DFT results

In experiments on SiO2 (P42/mnm), the optical gap is 8.75 eV (single crystal, 290 K, optical absorption threshold). HSE06@PBE gives SiO2 [C2/c] a calculated smallest direct gap of 7.404 eV.
revPBE+D3(BJ) predicts that ordered In₀.₅Ga₀.₅S₀.₅Te₀.₅ [Pmn2₁, No. 31] (+3% [100] uniaxial strain) has a hole mass (harmonic mean over directions) of 0.408 m_e.
GGA-PBEsol predicts that FeBC [P63mc] (+1% biaxial strain in the (11-20) plane) has a density of states within about 0.2 eV of the Fermi level of 0.391 states/eV per atom, a spin polarisation near the Fermi level of -26.18 % and a largest spin moment on one atom of 2.476 μB.
GGA-PBEsol predicts that ZrW₃C₄ [R3̄m, No. 166] has a volume of 10.7 Å³ per atom.
As measured, GeO2 (P42/mnm) has a volume of 9.26 Å³/atom (diffraction). PET-OMat-S+D3(BJ) (machine-learned potential) predicts that rutile GeO2 [P42/mnm] has a volume of 9.6 Å³ per atom.
In the lab, Ag (Fm-3m) shows a volume of 16.87 Å³/atom (diffraction). PET-OMAD-S (machine-learned potential) gives elemental silver a volume of 16.6 Å³ per atom.
LDA predicts that InGaAl2P4 [Pm] (+4.5% shear strain between [001] and [100]) has a calculated band gap of 1.17 eV.
GFN1-xTB (tight binding) gives In₅Ga₂P₄As₃ [R3m, No. 160] (+3% biaxial strain parallel to (112̄0)) an energy relative to the unstrained cell of 15.36 meV/atom and a mean in-plane stress, positive in tension of 3.210 GPa.
GGA-PBEsol gives an atomically thin sheet of bismuth trisulfide a mean distance to the nearest neighbour of 2.765 Å, a height between the outermost atoms of 6.597 Å, a lattice constant a of 3.985 Å and a mean distance from the S site to its first shell of neighbours of 2.836 Å.
GGA-PBE gives strontium tin oxide [P6₃mc, No. 186] a formation energy of -2.01 eV per atom.
GGA-PBEsol predicts that TaNbN2 [P321] (+0.75% uniaxial strain along [1-100]) has a volume of 11.3 Å³ per atom.
GGA-PBEsol gives PbCdSSe [R3m, No. 160] (uniaxial ε_[0001] = +2%, ε⊥ = 0) a mean distance to the nearest neighbour of 2.831 Å, a shortest distance from Se to its first shell of neighbours of 2.861 Å and a longest distance from Se to its first shell of neighbours of 3.022 Å.
GGA-PBEsol gives antiperovskite Y₃TlC a density of 6.987 g/cm³, a mean distance to the nearest neighbour of 2.631 Å, a lattice constant a of 4.860 Å and a mean distance from the Y site to its 2 nearest neighbours of 2.430 Å.
HSE gives TiYAl2O6 [P4/mmm] (at 20 GPa) a largest spin moment on one atom of 0.958 μB.
When RhTe (P63/mmc) is measured, the volume is 19.51 Å³/atom (diffraction). r²SCAN predicts that rhodium monotelluride [Fm3̄m, No. 225] has a volume of 20.3 Å³ per atom.
GGA-PBE predicts that ScAuGe [P6₃mc, No. 186] (remark: doubtful) has a density of states within about 0.2 eV of the Fermi level of 0.182 states/eV per atom.
LDA gives Al₂B₂N₃P [P6̄m2, No. 187] a hole mass (harmonic mean over directions) of 0.199 m_e.
LDA gives ordered Hg₀.₅Zn₀.₅S [P3m1, No. 156] a lowest optical phonon at the zone centre (negative if imaginary) of 11.35 cm⁻¹.
GGA-PBE gives Hf₄AuCu [C2/m, No. 12] (-2% biaxial strain parallel to (001)) a calculated band gap of 0.00 eV.
GGA-PBE predicts that BaYbPCl [R3m, No. 160] (at the lattice parameters of BaYbPBr) (remark: 4f levels left out) has a calculated band gap of 1.45 eV.
GGA-PBEsol gives BAlN₂ [P3m1, No. 156] a calculated smallest direct gap of 4.795 eV.
GGA-PBEsol gives InGaNSb [R3m, No. 160] a formation energy of 0.11 eV per atom.
GGA-PBEsol predicts that NaMgF3 [Pnma] (+4.5% uniaxial strain along [100]) has an energy relative to the unstrained cell of 7.167 meV/atom and a uniaxial stress, positive in tension of 4.894 GPa.
Measurements on Ca2SnO4 (Pbam) find a band gap of 5.05 eV. HSE06@PBE predicts that dicalcium stannate [Pbam, No. 55] has a calculated band gap of 4.45 eV.